Compound & Space group & observed & Theory & Electronic DOS in a window of about ±0.2 eV centered on the Fermi energy [states/eV per atom] & Spin polarization around the Fermi energy [%] & Highest spin moment of any atom [μ_B] \\
\hline
CoMnGe & P6$_3$/mmc & ordered moment 2.4 μB (hexagonal Ni2In-type, for Mn, NMR) & r2SCAN meta-GGA & 0.387 & -1.25 & 3.663 \\